Computed values

Rb2K2ZnP2 [R-3m], +1.2% axial strain in the [1-100] direction
functional: SCAN
computed min. direct gap: 1.261 eV

Cd3HgSSe3 [Pm]
functional: LMBJ
computed min. direct gap: 1.486 eV

LiSb3O4Br2 [Amm2]
functional: B1WC
computed min. direct gap: 3.581 eV

Al2SSe2 [I4_1md]
functional: TM
computed min. direct gap: 2.645 eV

GaBN2 [P-6m2], at 4 GPa
functional: r2SCAN+D4
computed min. direct gap: 2.017 eV

Zn5SeTe4 [Cm], under uniaxial strain of +3% in the [001] direction, other dimensions fixed
functional: DFT-HSE06
computed min. direct gap: 1.900 eV

NaAs3O4I2 [Amm2], at 8 GPa
functional: DFT-r2SCAN
computed min. direct gap: 1.702 eV

C8H6Cl4 [P-1]
functional: PBE0
computed min. direct gap: 5.084 eV

CaPbSn2O6 [Pmm2], at 6 GPa
functional: DFT-r2SCAN
computed min. direct gap: 3.620 eV

Ga4Al4TeSe7 [P3m1], +0.75% biaxial strain in the (0001) plane
functional: DFT (LDA)
computed min. direct gap: 0.837 eV

CsK2Au3Sb2 [R-3m]
functional: HSE12
computed min. direct gap: 1.719 eV
median optical excitation energy: 3.545 eV

ReSTe [F-43m]
functional: optB88-vdW
remark: doubtful: the gap is so narrow that the bands may be crossed or inverted
computed min. direct gap: 0.695 eV

Cs4CdIn2Cl12 [R-3m], constrained to the Cs4CdBi2Cl12 lattice
functional: B3LYP
computed min. direct gap: 3.340 eV

Lu2Si2O7 [C2/m]
functional: B3PW91
computed min. direct gap: 6.792 eV
experimental value: optical gap = 7.15 eV (10 K, exciton peak in synchrotron VUV luminescence excitation)

NiSiS2Se [C2/m]
functional: rev-vdW-DF2
computed min. direct gap: 0.774 eV

CsZnP [P-6m2], -0.8% axial strain in the [1-100] direction
functional: DFT-HSE06
computed min. direct gap: 1.472 eV
directionally averaged hole effective mass (harmonic mean): 0.290 m0
ΔE vs. the undeformed cell: 0.503 meV atom⁻¹
uniaxial tensile stress (negative in compression): -0.707 GPa

LaLu5N6 [C2/m]
functional: DFT-HSE06
remark: doubtful
computed min. direct gap: 1.378 eV

Sn2TiO4 [P42/mbc], -3% uniaxial strain along [110]
functional: DFT-r2SCAN
computed min. direct gap: 1.220 eV
experimental value: Sn2TiO4 (P42/mbc): optical gap = 1.5 eV (roughly, the onset of the photovoltage, at an unstated temperature, by surface photovoltage spectroscopy, on a powder)

MgCdZnSe3 [Imm2]
functional: DFT-HSE06
computed min. direct gap: 2.382 eV

Cu2CdSiTe4 [Ama2], [100], [010] shear strain component = +2.25%
functional: r2SCAN0
computed min. direct gap: 2.065 eV

GaAlPAs [Pmm2], (100) plane strained biaxially by +2.25%
functional: DD-RSH-CAM
computed min. direct gap: 1.993 eV

Pb3O4 [Pbam], +0.5% axial strain in the [100] direction
functional: SOGGA11
computed min. direct gap: 2.048 eV

CsLaSn2O6 [P4/mmm]
functional: vdW-DF
computed min. direct gap: 1.227 eV

rocksaline MgWN2
functional: QSGW
computed min. direct gap: 2.537 eV

As2SSe2 [C2/m], at 1 GPa
functional: rMS-RPBEl
computed min. direct gap: 0.820 eV

Y2TeO6 [I-42m]
functional: HSE12s
computed min. direct gap: 4.591 eV

C4Si [R3m]
functional: DFT-r2SCAN
computed min. direct gap: 3.572 eV

BeHgZn2Se4 [R3m], +1% axial strain in the [0001] direction
functional: DFT-HSE06
computed min. direct gap: 1.265 eV

alpha-GeTe, [1-100], [11-20] shear strain component = +1.5%
functional: DFT-HSE06
computed min. direct gap: 1.017 eV
ΔE vs. the undeformed cell: 0.725 meV atom⁻¹
shear component of the stress tensor: 0.583 GPa

CsK2F3 [P-3m1]
functional: CAM-B3LYP
computed min. direct gap: 10.92 eV

Pb2ScBiO6 [Fm-3m]
functional: DFT-PBEsol
computed min. direct gap: 1.927 eV

Li3AsO4 [P-43n], (001) plane strained biaxially by -3%
functional: PBE0-1/3
computed min. direct gap: 7.732 eV
median optical excitation energy: 14.20 eV